First-principles data

Q: What does PBEsol, at 300 K with vibrations give for MgZnMo3N5 (#156)?
A: The finite-temperature volume V at room temperature (DFT-PBEsol, vibrations included) is 9.78 Å^3/atom.

Q: What does r²SCAN give for MoTcZn (I4mm)?
A: The E_f is 0.00 eV atom⁻¹.

Q: What does r2SCAN+rVV10 give for GeCl2 (#147) (remark: without LO-TO splitting)?
A: The maximum zone-center phonon frequency (no LO-TO splitting) is 284 cm-1.

Q: What does HSE give for Cd4P2Se (P42/nmc)?
A: The calculated band gap is 0.69 eV.

Q: What does GGA-PBEsol give for NaPd2In (#139)?
A: The square-wire resistivity ρ (w = 8 nm, T = 300 K) is 11.0 μΩ-cm.

Task: estimate the r2SCAN+rVV10 result for BeSiF6 (#148).
Answer: ε(0) 11.0

Measurements on LaB2C2 (P4/mbm) find a volume of 11.55 Å³/atom (diffraction).
Q: What does r2SCAN, at 300 K with vibrations give for LaB2C2 (I4/mcm)?
A: The vibrationally corrected r²SCAN volume at room temperature is 11.74 Å^3/atom.

Q: What does r2SCAN+rVV10 give for CsKSnClF3 (Pnma)?
A: The calculated min. direct gap is 3.13 eV.

Task: estimate the r²SCAN result for K14Cd9Tl21 (#189).
Answer: mean atomic volume 34.1 Å^3/atom

Experimentally, MnPtSb (F-43m) has a density of 10.38 g/cm³ (C1b, slowly cooled from 850 C, ordered).
Task: estimate the GGA-PBE result for C1b MnPtSb.
Answer: density ρ 10.20 g cm⁻³, formation energy with respect to competing phases 61 meV/atom, cohesion energy 4.38 eV atom⁻¹ and D(E_F) 0.32 per eV per atom

Task: estimate the r²SCAN result for Li4Cd5As5 (#160).
Answer: total magnetic moment per atom 0.00 μ_B/atom

Task: estimate the a learned potential, Reuss's bound at 300 K, on a structure that the potential relaxed and DFT didn't result for BaCu2Ge2O7 (#62).
Answer: MLIP-predicted bulk modulus (Reuss average) at room temperature 80.6 GPa

Q: What does GGA-PBEsol give for Au4SnSb3 (#44)?
A: The temperature coefficient of the phonon-limited resistivity at room temperature is 0.34 % per K.

Q: What does r²SCAN give for LiTiN3 (#12)?
A: The calculated min. direct gap is 1.71 eV.

Task: estimate the r2SCAN+D3 result for TaAs2S2 (R3m).
Answer: density ρ 6.38 g cm⁻³, formation energy with respect to competing phases 24 meV/atom and D(E_F) 0.49 per eV per atom

Task: estimate the r2SCAN+D4 result for ZnGeClF3 (Pnma).
Answer: mean atomic volume 17.0 Å^3/atom